Calculated properties

[r²SCAN] Ag₂PbGeS₄ (space group Ama2, no. 40): cell length a = 10.18 Å, unit cell dimension b = 10.40 Å, unit-cell edge length c = 6.894 Å
[r²SCAN] Ta2W9Mo (space group I4/mmm): cell length a = 4.505 Å, unit-cell edge length c = 19.12 Å
[r²SCAN] Y-Cu-In-Ga compound Y₂Cu₃InGa₄ (space group P4̄m2, no. 115): cell length a = 4.106 Å, unit-cell edge length c = 10.62 Å
[r²SCAN] LiLuC₂O₆ (space group R3̄, no. 148), zinc-on-lithium substitution, 1/4 substitution: cell length a = 4.795 Å, unit-cell edge length c = 15.57 Å, mean dopant-site bond length (CN = 6) = 2.116 Å, relative change in volume per atom = -0.386 %
[r²SCAN] Al₅P₄Sb (space group R3m, no. 160), sulfur-on-phosphorus substitution (site 1 of 4), 1/12 substitution: cell length a = 3.969 Å, unit-cell edge length c = 48.51 Å, mean dopant-site bond length (CN = 4) = 2.455 Å, relative change in volume per atom = -0.368 %
[r²SCAN] MgCdSeTe (space group R3m, no. 160), mercury-on-cadmium substitution, 1/16 substitution: cell length a = 4.430 Å, unit-cell edge length c = 21.76 Å, mean dopant-site bond length (CN = 4) = 2.772 Å, relative change in volume per atom = 0.041 %
[r²SCAN] Fe3Ge (space group Pm-3m), Nb substituting for Fe, 1 in 24: cell length a = 3.689 Å, mean dopant-site bond length (CN = 12) = 2.678 Å, relative change in volume per atom = 1.810 %
[r²SCAN] Ag-Ga compound Ag₈Ga (space group I4/mmm, no. 139): cell length a = 8.639 Å, unit-cell edge length c = 4.127 Å, density ρ = 10.06 g/cm3, average nearest-neighbour interatomic distance = 2.858 Å, separation of the closest pair of atoms = 2.849 Å
[r²SCAN] Ag-Al compound Ag₃Al (space group C2/m, no. 12): cell length a = 5.732 Å, unit cell dimension b = 5.731 Å, unit-cell edge length c = 8.590 Å
[r²SCAN] sodium lanthanum thallium telluride NaLa₂TlTe₄ (space group P2/m, no. 10), cobalt-on-thallium substitution, 1/4 substitution: cell length a = 8.091 Å, unit cell dimension b = 4.681 Å, unit-cell edge length c = 8.218 Å, mean dopant-site bond length (CN = 6) = 2.848 Å, relative change in volume per atom = -0.631 %
[r²SCAN] Pt4CuAl3 (space group C2/m): cell length a = 5.634 Å, unit cell dimension b = 5.632 Å, unit-cell edge length c = 7.620 Å
[r²SCAN] titanium cobalt silicide TiCoSi (space group P31m, no. 157), tungsten-on-silicon substitution (next to 6 Co and 3 Ti), 1/9 substitution: cell length a = 5.986 Å, unit-cell edge length c = 3.755 Å, mean dopant-site bond length (CN = 9) = 2.499 Å, relative change in volume per atom = 1.884 %
[r²SCAN] LiInSi₂O₆ (space group C2/c, no. 15): cell length a = 9.811 Å, unit cell dimension b = 9.103 Å, unit-cell edge length c = 5.392 Å, density ρ = 4.035 g/cm3, average nearest-neighbour interatomic distance = 1.704 Å, lattice angle β of the conventional cell = 110.6 degrees [observed: a = 9.807, b = 9.055, c = 5.383 Å (powder, 295 K, X-ray diffraction, on the paper's own axes)]
[r²SCAN] CdSiN2 (space group Pna21), O substituting for N (site 2 of 2), 1 in 16: cell length a = 5.372 Å, unit cell dimension b = 6.763 Å, unit-cell edge length c = 5.274 Å, mean dopant-site bond length (CN = 2) = 1.739 Å, relative change in volume per atom = 1.050 %
[r²SCAN+rVV10] mercury indium chloride HgInCl (space group I4/mmm, no. 139), zinc-on-indium substitution, 1/10 substitution: cell length a = 4.315 Å, unit-cell edge length c = 17.38 Å, mean dopant-site bond length (CN = 9) = 3.056 Å, relative change in volume per atom = -1.947 %
[GGA-PBEsol] Rh-Co compound Rh₃Co₇ (space group P6̄m2, no. 187): cell length a = 2.571 Å, unit-cell edge length c = 20.29 Å
[r²SCAN] famatinite Cu₃SbS₄ (space group I4̄2m, no. 121), aluminum-on-antimony substitution, 1/4 substitution: cell length a = 5.331 Å, unit-cell edge length c = 10.68 Å, mean dopant-site bond length (CN = 4) = 2.273 Å, relative change in volume per atom = -2.082 %
[r²SCAN] Ti5GeSi2 (space group Fmmm): cell length a = 9.289 Å, unit cell dimension b = 9.289 Å, unit-cell edge length c = 11.49 Å
[r²SCAN] francium osmium fluoride FrOsF₆ (space group R3̄, no. 148): cell length a = 7.964 Å, unit-cell edge length c = 8.180 Å, density ρ = 5.846 g/cm3, average nearest-neighbour interatomic distance = 2.052 Å, separation of the closest pair of atoms = 1.890 Å
[r²SCAN+D3(BJ)] titanium telluride TiTe₂ (space group P6₃mc, no. 186), sulfur-on-tellurium substitution (site 1 of 2), 1/16 substitution: cell length a = 3.739 Å, unit-cell edge length c = 13.47 Å, mean dopant-site bond length (CN = 3) = 2.409 Å, relative change in volume per atom = -1.059 %
[r²SCAN] V-Al compound V₂Al₃ (space group P4/m, no. 83): cell length a = 6.041 Å, unit-cell edge length c = 3.905 Å
[HSE] cesium nickel iodide CsNiI₃ (space group P6₃/mmc, no. 194) (remark: not the ground state): cell length a = 8.202 Å, unit-cell edge length c = 6.842 Å, density ρ = 4.769 g/cm3, average nearest-neighbour interatomic distance = 3.047 Å, separation of the closest pair of atoms = 2.782 Å [observed: a = 7.947, c = 6.657 Å (100 K, diffraction)]
[r²SCAN] CdSnP₂ chalcopyrite, molybdenum-on-cadmium substitution, 1/8 substitution: cell length a = 5.890 Å, unit-cell edge length c = 11.64 Å, mean dopant-site bond length (CN = 4) = 2.349 Å, relative change in volume per atom = -1.129 %
[r²SCAN] Ba₅TaN₄F₂ (space group Cm, no. 8), phosphorus-on-nitrogen substitution (4-fold site), 1/12 substitution: cell length a = 6.466 Å, unit cell dimension b = 10.49 Å, unit-cell edge length c = 8.003 Å, average distance from the dopant atom to the nearest neighboring atom = 2.440 Å, relative change in volume per atom = 3.543 %